First-principles data

r2SCAN0 run on sulvanite copper niobium sulfide finished: lattice parameter along the a axis = 5.528 Å [expt.: a = 5.5 Å (294 K, diffraction)]
r2SCAN+rVV10 run on B1 potassium fluoride finished: volume per atom = 18 Å³ per atom [expt.: volume 19.11 Å³/atom (diffraction)]
r2SCAN0 run on tetrapotassium hexaniobate (Pna21, #33) finished: calculated Eg (direct) = 5.52 eV [expt.: band gap 3.3 eV (approximate value)]
vdW-DF3-opt2 run on CsCl-type iron monoaluminide finished: B0 = 185 GPa [expt.: bulk modulus 150 GPa (B2)]
LDA run on tetraberyllium boride (P4/nmm, #129) finished: volume per atom = 8 Å³ per atom [expt.: volume 8.00 Å³/atom (diffraction)]
revPBE+D3 run on rock-salt MnO (Fm-3m) (remark: D3 may have made this false) finished: spin moment per Mn atom = 4.08 μ_B [expt.: ordered moment 4.79 μB (for Mn)]
r2SCAN+rVV10 run on NaBO2 (R-3c) finished: volume per atom = 11 Å³ per atom [expt.: volume 11.08 Å³/atom (diffraction)]
revPBE+D3 run on FeBaF4 (Cmc21, #36) finished: spin moment per Fe atom = 3.30 μ_B [expt.: ordered moment 4.1 μB (for Fe, 4.2 K)]
MS2 run on Ba2B10O17 (P-1) (remark: it relaxed far from the starting structure) finished: ΔEf = -2.6 eV atom⁻¹
vdW-DF2 run on L21 GaMnNi2 finished: spin moment per Ni atom = 0.35 μ_B, spin moment per Mn atom = 3.39 μ_B [expt.: ordered moment 0.24 μB (L2_1, for Ni, extrapolated to 0 K by fit, polarised neutron scattering), ordered moment 3.86 μB (L2_1, for Mn)]
r2SCANh run on scheelite-type BaWO4 (I41/a) finished: calculated Eg (direct) = 6.22 eV
evGW0 run on orthorhombic iodine, on the r2SCAN+rVV10 structure finished: calculated bandgap energy = 2.1 eV [expt.: band gap 1.3 eV]